DFT results

[DFT-PBEsol] CaZnO2 in Pnma: cell volume per atom = 11.8 Å³ per atom
[PET-OMat-S (machine-learned potential)] zinc-blende FeN in F-43m: cell volume per atom = 9.4 Å³ per atom [expt.: volume 9.99 Å³/atom (diffraction)]
[DFT-HSE06] YF3 in P-3c1: cell volume per atom = 11.5 Å³ per atom [expt.: YF3 (Pnma): volume 11.96 Å³/atom (diffraction)]
[MACE-MPA-0 (machine-learned potential)] SnTeO5 in C2/c: cell volume per atom = 16.6 Å³ per atom
[EAM (force field)] NiAgCu4 in P-3m1: cell volume per atom = 12.9 Å³ per atom
[SevenNet-l3i5 (machine-learned potential)] pyrite-type PdSe2: cell volume per atom = 20.5 Å³ per atom [expt.: PdSe2 (Pbca): volume 21.20 Å³/atom (diffraction)]
[DFT-PBEsol] Ga2ScIn3N6 in P1 (remark: doubtful: it relaxed to a cell whose proportions differ from the given one's by over 8%): cell volume per atom = 13.8 Å³ per atom
[MACE-MPA-0 (machine-learned potential)] Cs2PdH4 in P42/mnm: cell volume per atom = 24.7 Å³ per atom
[DFT-HSE06] La5YNi4Au4 in P-1: cell volume per atom = 23.6 Å³ per atom
[DFT-HSE06] Sc2CoSiGe in C2/m: cell volume per atom = 16.3 Å³ per atom
[DFT-PBEsol] Cd2Zn3Hg3S6Se2 in P1: cell volume per atom = 23.6 Å³ per atom
[DFT-PBEsol] Ag2CuSbSe4 in I-42m: cell volume per atom = 25.0 Å³ per atom
[DFT-r2SCAN] MgY3Ir3Zn2 in Amm2: cell volume per atom = 19.4 Å³ per atom
[DFT-HSE06] Nb4Se3S3 in Pm: cell volume per atom = 19.0 Å³ per atom
[DFT-PBEsol] Cs2NaFeCl6 double perovskite in Fm-3m: cell volume per atom = 27.0 Å³ per atom [expt.: volume 27.64 Å³/atom (300 K, diffraction)]
[DFT-r2SCAN] ScIn3C2S2 in R-3m: cell volume per atom = 16.5 Å³ per atom
[DFT-r2SCAN] HfZr4C4 in I4/m: cell volume per atom = 14.5 Å³ per atom
[DFT-r2SCAN] TiCo6Si6 in P6/mmm: cell volume per atom = 11.4 Å³ per atom
[DFT-r2SCAN] Cs2TaBr6 in P-3m1: cell volume per atom = 35.2 Å³ per atom
[DFT-PBEsol] SrLaIn in P63/mmc: cell volume per atom = 32.9 Å³ per atom
[DFT-PBEsol] BaSr8Ca4 in I4/m: cell volume per atom = 48.8 Å³ per atom
[DFT-PBEsol] HfTaW2Si2 in Fmm2: cell volume per atom = 15.4 Å³ per atom
[DFT-PBEsol] In2BiSbO8 in Immm: cell volume per atom = 12.9 Å³ per atom
[DFT-PBEsol] CdHg3STe3 in Pmm2: cell volume per atom = 32.0 Å³ per atom